PBE gives EuAg5 intermetallic (P6/mmm) a highest spin moment of any atom of 6.609 μ_B.
PBE predicts that the samarium vanadium carbide SmVC2 (P63/mmc) has a ΔHf of -0.32 eV per atom.
LDA gives CdZnSSe (P3m1) (under 1 GPa pressure) (remark: without LO-TO splitting) a highest phonon wavenumber at q = 0 (without LO–TO splitting) of 352 1/cm.
PBE gives HfCu5 intermetallic (F-43m) (under 10 GPa pressure) a mean atomic volume of 12.8 Å³/atom.
PBEsol gives the hafnium titanium vanadium silicide HfTiV2Si4 (Pm) (under +1.5% shear between [100] and [010]) a calculated electronic band gap of 0.00 eV.
PET-OMat-S (machine-learned potential) predicts that In2SbAs (P1) has a mean atomic volume of 33.0 Å³/atom.
When ZnO (P63mc) is measured, the band gap is 3.35 eV (hexagonal). PBEsol predicts that zincite (ZnO) has a calculated lowest direct bandgap of 0.722 eV.
PBE+D3(BJ) predicts that Bi2Se3 (Pnma) has a longest Bi–neighbour distance in the first coordination sphere of 3.390 Å.
PBE predicts that Sn4PbS3Te2 (R3m) has a mean atomic volume of 28.5 Å³/atom.
PBE+U predicts that the copper manganese tantalum oxide CuMnTaO4 (P4322) has a mean atomic volume of 13.4 Å³/atom.
PBE gives InGaAl3As5 (R3m) (+1.5% biaxial strain in the (0001) plane, other dimensions held) an energy difference ΔE with respect to the unstrained lattice of 5.103 meV atom⁻¹ and an average in-plane stress (σxx + σyy)/2 (tensile > 0) of 2.131 GPa.
r2SCAN predicts that Zr2Al intermetallic (I4/mcm) (ε_biax = -0.5% in the (001) plane) has a mean atomic volume of 20.9 Å³/atom.
Measurements on Te (P3221) find a volume of 33.77 Å³/atom (diffraction). SCAN gives Te (Pm-3m) a mean atomic volume of 31.4 Å³/atom.
PBE+U predicts that KFeGe3O8 (P-1) has a highest spin moment of any atom of 4.260 μ_B.
rigid-ion Morse (force field) gives Sr2ZrSnO6 (P4/mbm) a mean atomic volume of 13.8 Å³/atom.
vdW-DF-C09 predicts that GeSnSTe (P4/mmm) (under 2 GPa pressure) has a mean atomic volume of 25.4 Å³/atom.
PBE predicts that a sheet of tantalum selenide TaSe2 (-2% in-plane biaxial strain) (remark: without LO-TO splitting) has a highest phonon wavenumber at q = 0 (without LO–TO splitting) of 260 1/cm.
PBEsol gives MgHgS2 (P-4m2) (-1.2% biaxial strain in the (001) plane) (remark: without LO-TO splitting) a highest phonon wavenumber at q = 0 (without LO–TO splitting) of 348 1/cm.
Experiment gives unstrained Si3N4 (P63/m) a static permittivity of 7.9 (ceramic, hot-pressed, at 10 GHz). PBEsol gives beta-Si3N4 (P63/m) (ε_biax = +2.4% in the (0001) plane) a static dielectric constant κ of 8.4.
EAM (force field) predicts that FeCoPtNi intermetallic (P4mm) has a frequency of the lowest Γ-point optical mode (negative values denote imaginary frequencies) of 139.1 1/cm.
HSE06@PBE predicts that MgGa2SiO6 (P-6m2) (at 3 GPa) has a calculated electronic band gap of 2.27 eV.
PBE gives ZrCo4Al8 intermetallic (I4/mmm) a mean atomic volume of 13.9 Å³/atom.
PBEsol predicts that FeAu2Ni intermetallic (P4/mmm) (remark: not the ground state) has a D(E) averaged from about 0.2 eV below to about 0.2 eV above EF of 1.329 states/eV per atom, a ⟨vF⟩ of 2.076 10⁵ m/s, an electron spin polarization in an energy window around EF of -76.54 % and a highest spin moment of any atom of 2.999 μ_B.
As measured, unstrained SiC (8-layer polytype, P63mc) has a volume of 10.34 Å³/atom (diffraction). BLYP predicts that 8H-SiC (ε_biax = +3% in the (0001) plane) has a mean atomic volume of 11.4 Å³/atom.